Calculated properties

Calculations on BaCa2Pb4S7 (C2/m) with r2SCAN+rVV10 yield an atomic volume of 26.4 Å³/atom. When Ga2S3 (Cc) is measured, the volume is 21.34 Å³/atom (294 K, diffraction). With r2SCAN, we obtain for Ga₂S₃ (Cmc2₁) an atomic volume of 22.2 Å³/atom. Experimentally, Ba2La(CO3)3F (P21/m) has a volume of 13.68 Å³/atom (diffraction). Calculations on Ba2La(CO3)3F (P21/m) with r2SCAN yield an atomic volume of 13.7 Å³/atom. Calculations on Pt₅Ge (P3̄m1) with r2SCAN+rVV10 yield an atomic volume of 15.1 Å³/atom. Calculations on NaLa₃SiS₃ (I4₁32) with r2SCAN yield an atomic volume of 27.1 Å³/atom. With r2SCAN, we obtain for Li2PtSi3 (P63/mmc) an atomic volume of 14.4 Å³/atom. Calculations on RbInO₂ (Pbca) with r2SCAN yield an atomic volume of 19.4 Å³/atom. Calculations on AgAu₃Sc₄O₈ (R3̄m) with r2SCAN yield an atomic volume of 13.8 Å³/atom. Calculations on NaCa₃Mn₈O₁₆ (Pm) with r2SCAN+U yield an atomic volume of 10.7 Å³/atom. With r2SCAN, we obtain for YZrTaN₂ (P4/nmm) an atomic volume of 14.5 Å³/atom. Calculations on Lu15TaW7TcO48 (P1) with r2SCAN yield an atomic volume of 11.9 Å³/atom. With r2SCAN, we obtain for HfZr₂Sb₂N₂ (R3̄m) an atomic volume of 18.5 Å³/atom. Measurements on Na2O (Fm-3m) find a volume of 14.25 Å³/atom (diffraction). With r2SCAN, we obtain for antifluorite Na₂O an atomic volume of 13.7 Å³/atom. Calculations on RuTeSe (Pbca) with r2SCAN yield an atomic volume of 20.3 Å³/atom. With r2SCAN, we obtain for CaAg₂GeSe₄ (I4̄2m) an atomic volume of 27.4 Å³/atom. With r2SCAN, we obtain for Hf₃O₄(CO₄) (I4̄2m) an atomic volume of 10.0 Å³/atom. Calculations on Cu₅SeS₂ (Cmc2₁) with r2SCAN yield an atomic volume of 16.6 Å³/atom. With r2SCAN+rVV10, we obtain for Li₃TaSe₄ (I4̄2m) an atomic volume of 24.7 Å³/atom. With r2SCAN+rVV10, we obtain for Li₆CdTe₄ (Fd3̄m) an atomic volume of 26.0 Å³/atom. Calculations on Ag₇HgMnGa₇O₈S₈ (P1) with r2SCANh yield an atomic volume of 19.1 Å³/atom. Calculations on Si₂Te₃I₂ (P4̄) with r2SCAN+D4 yield an atomic volume of 39.7 Å³/atom. With r2SCAN, we obtain for Tl₂HfO₃ (Pnma) an atomic volume of 21.8 Å³/atom. With r2SCAN+rVV10, we obtain for InAlO2 (R-3m) an atomic volume of 11.6 Å³/atom. With r2SCAN+rVV10, we obtain for CsSnGeSiP₃ (C2/m) an atomic volume of 27.2 Å³/atom.